Simulation summary

monoclinic Cu<sub>2</sub>In<sub>2</sub>SeS<sub>3</sub> in C2 / PET-MAD-S 1.6 (machine-learned potential) / volume 22 Å³ per atom
tetragonal Ca<sub>2</sub>SnGeF<sub>8</sub> in P4mm, under 2 GPa / DFT (LDA) / volume 13 Å³ per atom
hexagonal cadmium selenide (CdSe) in P6<sub>3</sub>/mmc / DFT (LDA) / volume 22 Å³ per atom [experiment: CdSe (P63mc): volume = 28.05 Å³/atom (diffraction)]
trigonal ScGe<sub>2</sub>SbTe<sub>5</sub> in P3m1 / rVV10 / volume 31 Å³ per atom
tetragonal Ba<sub>2</sub>ZrTaO<sub>6</sub> in P4/mmm, +2% [100] uniaxial strain / MACE-MPA-0 (machine-learned potential) / volume 15 Å³ per atom
WBiI in P-6m2, at 2 GPa / rev-vdW-DF2 / volume 25 Å³ per atom
monoclinic In<sub>4</sub>P<sub>3</sub>As in Cm / DFT-PBEsol / volume 26 Å³ per atom
rhombohedral Ag<sub>2</sub>BrI in R3m / PET-OMat-S (machine-learned potential) / volume 34 Å³ per atom
monoclinic SnSi<sub>7</sub>C<sub>8</sub> in Cm, under 9 GPa / DFT (r2SCAN) / volume 11 Å³ per atom
orthorhombic In<sub>2</sub>GaP<sub>2</sub>As in Imm2 / PBE+D2 / volume 24 Å³ per atom
hexagonal Li<sub>8</sub>IrO<sub>6</sub> in P6<sub>3</sub>cm / DFT-PBE / volume 10 Å³ per atom
trigonal CoNi<sub>2</sub>Si<sub>6</sub> in P-3m1 / GFN1-xTB (tight binding) / volume 14 Å³ per atom